First-principles data

CaMn₂Ge₂ in I4/mmm, No. 139 by PBE => formation energy from the elements -0.33 eV/atom
Ra₂SrMoO₆ in Fm3̄m, No. 225 by r2SCAN => mean atomic volume 16.3 Å³/atom
CaRh2Si2 in I4/mmm by r2SCAN => mean atomic volume 16.6 Å³/atom
Tl2SiF6 in Fm-3m by r²SCAN+rVV10 => density 6.32 g/cm³, decomposition energy (negative if stable) 8 meV per atom, E_coh 4.54 eV/atom; vs experimental value: density = 5.72 g/cm³
Ca₅La₃As₆ in R3, No. 146 by r2SCAN => density 4.72 g/cm³, decomposition energy (negative if stable) 48 meV per atom, E_coh 4.31 eV/atom, D(EF) 0.64 per eV per atom
Y(OH)F₂·H₂O in P2₁/c, No. 14 by r²SCAN+rVV10 => density 3.72 g/cm³, decomposition energy (negative if stable) 23 meV per atom, E_coh 4.88 eV/atom
LiBaTaO₄ in I4̄, No. 82 by HSE06 => calculated direct gap Eg^dir 6.39 eV, density 5.53 g/cm³, decomposition energy (negative if stable) 77 meV per atom
Cs₂Au₂SeS in Amm2, No. 38 by r2SCAN => mean atomic volume 35.4 Å³/atom
CsCo₂F₆ in Fd3̄m, No. 227 by r2SCAN => formation energy from the elements -2.49 eV/atom
KCuMnS₃ in Cmcm, No. 63 by r2SCAN => mean atomic volume 20.0 Å³/atom
Cs₂Au₃P₂H in R3̄m, No. 166 by HSE06 => calculated bandgap 1.88 eV
BeAlB in P6̄2m, No. 189 by PBE => G 114 GPa, Young's modulus (Y) 271 GPa
barium copper sulfide fluoride in P4/nmm, No. 129 by PBE => formation energy from the elements -2.05 eV/atom
FeMoCl6 in Cc, transition: Curie by PBE+U linear response => Weiss temperature from linear-response exchange parameters -254 K, magnon bandwidth from linear-response theory 51 meV, Dsw (linear response) 177 meV Å²
Mn6Fe3Si3O16 in C2 by r2SCAN => mean atomic volume 10.4 Å³/atom
YScSe₃ in Cmcm, No. 63 by r²SCAN+rVV10 => formation energy from the elements -2.08 eV/atom
LuSn₂NbO₆ in R3m, No. 160 by r2SCAN => density 6.78 g/cm³, decomposition energy (negative if stable) 158 meV per atom, E_coh 5.89 eV/atom
Li₃MgPt₂Sb₂ in I4̄2d, No. 122 by r2SCAN => density 8.59 g/cm³, decomposition energy (negative if stable) 39 meV per atom, E_coh 3.59 eV/atom, D(EF) 0.19 per eV per atom
Tl₄Fe₃Cl₁₂ in C2/m, No. 12 by r²SCAN+U+rVV10 => formation energy from the elements -1.16 eV/atom
AgPb₂SbTe₄ in P4/mmm, No. 123 by HSE06 with spin-orbit coupling => HSE06 band gap reduction due to spin-orbit coupling 0.00 eV
TlCoF4 in P4/mbm by r²SCAN+U => mean atomic volume 14.9 Å³/atom
Al(OH)F₂ in C2/m, No. 12 by r2SCAN => G 42 GPa, Young's modulus (Y) 103 GPa
NaCo₂O₄ in Pmm2, No. 25 by r²SCAN+U => formation energy from the elements -1.31 eV/atom
sodium yttrium oxide in R3̄m, No. 166 by PBE => formation energy from the elements -2.79 eV/atom
SrHgHf2O6 in R32 by r2SCAN => electronic dielectric permittivity εel (r2SCAN meta-GGA) 4.86
holmium oxide chloride in Pmmn, No. 59 by r²SCAN+rVV10 => mean atomic volume 21.2 Å³/atom; vs experimental value: HoOCl (P4/nmm): volume = 16.68 Å³/atom (diffraction)
CaCuPt₂O₆ in Cmmm, No. 65 by r2SCAN => net magnetization 0.00 μB per atom
AgCuO₂ in P6₃/mmc, No. 194 by r2SCAN => formation energy from the elements -0.51 eV/atom
NaNi2As2 in I4/mmm by r²SCAN+rVV10 => density 6.09 g/cm³, E_coh 3.81 eV/atom, D(EF) 0.547 per eV per atom
bismuth iron oxide in P4₁, No. 76 by r²SCAN+U => mean atomic volume 13.6 Å³/atom; vs experimental value: BiFeO3 (R3c): volume = 12.48 Å³/atom (diffraction)
HfCuAl in Cmcm by r2SCAN => calculated bandgap 0.00 eV
RbAuS in C2/c, No. 15 by r²SCAN+rVV10 => net magnetization 0.00 μB per atom